[DFT (PBEsol)] SrPdAg4 (P-6m2), -1% biaxial strain in the (10-10) plane: volume = 19.9 Å³/atom
[hybrid DFT (HSE06)] ordered ZnS0.6Se0.2Te0.2 (Imm2): volume = 22.3 Å³/atom
[DFT (PBEsol)] TiRh2In (Fm-3m): volume = 15.3 Å³/atom
[CHGNet 0.3.0 (machine-learned potential)] Y2ZnIn (Fm-3m): volume = 25.1 Å³/atom
[PET-OMat-S (machine-learned potential)] Nb2PtAu (P4/mmm): volume = 17.0 Å³/atom
[DFT (PBEsol)] Sc2TiNbGe2 (P-4m2): volume = 18.2 Å³/atom
[r2SCAN+rVV10] BeAg2TiS4 (I-42m), uniaxial strain ε = -1% along [100]: volume = 19.9 Å³/atom
[HSE12] CdPb2Sn2Te5 (Imm2): volume = 32.2 Å³/atom
[TM] Pt2Fe7 (P-31m) (remark: doubtful: the cells may be in different spin or electronic states, so their differences needn't come from the stated change): volume = 12.6 Å³/atom
[DFT (PBEsol)] ordered InGa0.5Al0.5O3 (P-6m2), +2.4% (0001) biaxial strain: volume = 11.5 Å³/atom
[DFT (PBEsol)] monoclinic Ba2BiTaO6, uniaxial strain ε = +1% along [001]: volume = 15.6 Å³/atom
[EAM (force field)] ordered W0.75Mo0.25Ta2 (Immm), at p = 4 GPa: volume = 16.9 Å³/atom
[DFT (PBEsol)] HfCoNiSi3 (R3m): volume = 14.3 Å³/atom
[MACE-MPA-0 (machine-learned potential)] GeO2 (C2/c): volume = 14.5 Å³/atom; vs measured: GeO2 (P42/mnm): volume = 9.26 Å³/atom (diffraction)
[DFT (r2SCAN)] InAlBSb3 (Cm): volume = 27.5 Å³/atom
[DFT (r2SCAN)] CsCl-type RuAl: volume = 13.3 Å³/atom; vs measured: volume = 13.39 Å³/atom (diffraction)
[r2SCAN+SOC] Ti2VAu (P42/mmc): volume = 15.5 Å³/atom
[PET-OMat-S (machine-learned potential)] HfTiSi (Ima2): volume = 17.3 Å³/atom
[DFT (r2SCAN)] TaCoGe (P63mc): volume = 14.4 Å³/atom
[PET-OMAD-S (machine-learned potential)] WRh (Pmma): volume = 14.4 Å³/atom
[DFT (r2SCAN)] ordered AlP0.75As0.25 (P-4m2), -1% (001) biaxial strain: volume = 20.8 Å³/atom
[PET-OMat-S+D3(BJ) (machine-learned potential)] BCl3 (P63/m), at p = 1 GPa: volume = 23.7 Å³/atom; vs measured: BCl3 (P63/m) at ambient pressure: volume = 26.21 Å³/atom (diffraction)
[SevenNet-0 (machine-learned potential)] CaLi (Pm-3m): volume = 31.3 Å³/atom
[DFT (PBEsol)] PbCdSTe (P3m1): volume = 32.9 Å³/atom
[r2SCAN+D3(BJ)] Hf2SnS4Se2 (P3m1): volume = 23.6 Å³/atom
[DFT (PBEsol)] BaO3 (Aea2): volume = 16.4 Å³/atom
[DFT (r2SCAN)] Si3C (P3m1), at p = 10 GPa: volume = 13.7 Å³/atom
[r2SCAN+rVV10] Ta4Nb4MnFe (Cmmm): volume = 16.2 Å³/atom
[PET-OMAD-S (machine-learned potential)] antifluorite Mg2Si, +3% (110) biaxial strain: volume = 22.0 Å³/atom; vs measured: unstrained Mg2Si (Fm-3m): volume = 21.22 Å³/atom (diffraction)
[DFT (PBEsol)] MgGeN2 (I-42d): volume = 11.8 Å³/atom
[DFT (PBEsol)] Ca2Ni3P4 (P-4m2): volume = 15.0 Å³/atom
[DFT (PBEsol)] Mg2PbSe3 (C2/m): volume = 22.9 Å³/atom